monoclinic Sn3CGe2 [Cm, monoclinic]
functional: PET-MAD-S 1.6 (machine-learned potential)
Debye temperature from elastic wave velocities: 270.7 K

trigonal BeZn2SSe2 [P3m1, trigonal]
functional: r2SCAN+D3(BJ)
mean clamped-ion dielectric constant: 5.832
orientationally averaged refractive index in the long-wavelength limit: 2.415
n_e − n_o: 0.009

2H-aluminum nitride, sheared by +1.5% between the [0001] and [1-100] axes
functional: PBEsol
strain energy: 0.817 meV/atom
shear stress σ_s: 1.673 GPa

monoclinic Si5C7 [Cm, monoclinic], biaxial ε_∥ = -1%, (010) plane
functional: PBEsol
D(E) averaged from about 0.4 eV below to about 0.4 eV above E_F: 0.092 states/eV per atom
strain energy: 2.895 meV/atom
mean in-plane stress (negative in compression): -4.623 GPa

rhombohedral Mg2CdHg3O6 [R3, rhombohedral], biaxial ε_∥ = -1%, (0001) plane
functional: r2SCAN+rVV10
strain energy: 0.983 meV/atom
mean in-plane stress (negative in compression): -1.071 GPa

Cr2VAs2I2 [C2/m], +2.4% uniaxial strain along [001]
functional: PBE
maximum site-projected spin moment: 3.708 μB

tetragonal CuIn4 [I4/mmm, tetragonal], +3% [100] uniaxial strain, lateral dimensions fixed
functional: PET-OMAD-S (machine-learned potential)
strain energy: 3.571 meV/atom
applied uniaxial stress (σ > 0 for tension): 1.647 GPa

orthorhombic TiC2O6 [C222, orthorhombic]
functional: r2SCAN
V/N: 11.3 Å3/atom

monoclinic GaAlO3 [Cm, monoclinic], biaxial ε_∥ = +3%, (100) plane
functional: PBEsol
hole effective mass (harmonic mean over directions): 3.687 m0
strain energy: 14.01 meV/atom
mean in-plane stress (negative in compression): 7.502 GPa

trigonal Al3SbAs2 [P3m1, trigonal]
functional: PBEsol
hole effective mass (harmonic mean over directions): 0.223 m0
Voigt–Reuss–Hill shear modulus: 34.86 GPa
Hill Young's modulus E_H: 88.55 GPa
single-crystal elastic constant C11: 116.5 GPa
single-crystal elastic constant C12: 40.25 GPa

orthorhombic Ge2N2O [Cmc21, orthorhombic], uniaxially strained by -1% along [001]
functional: r2SCAN
V/N: 13.7 Å3/atom
expt.: unstrained Ge2N2O (Cmc21): volume 13.68 Å³/atom (diffraction)

triclinic sodium manganese dioxide (NaMnO2) [P-1, triclinic], +1% [001] uniaxial strain, lateral dimensions fixed
functional: PBE+U
remark: doubtful: it includes the strain energy of another functional's geometry
strain energy: -0.796 meV/atom

GaScN2 [P4/mmm]
functional: SevenNet-l3i5 (machine-learned potential)
V/N: 10.8 Å3/atom

YGaO3 [R-3], R-3 order with 43% unlike pairs
functional: MACE-MPA-0 (machine-learned potential)
highest phonon frequency at q = 0 for the cell used in the calculation: 627.5 cm-1
relative energy vs. the R32 ordering with 71% heteroatomic pairs: 35.67 meV/atom

HfZr3O8 [R-3m]
functional: r2SCAN
calculated E_gap: 3.91 eV

rhombohedral InGaO3 [R-3, rhombohedral]
functional: PBEsol
remark: doubtful: it includes the strain energy of another functional's geometry
formation energy per atom: -1.76 eV/atom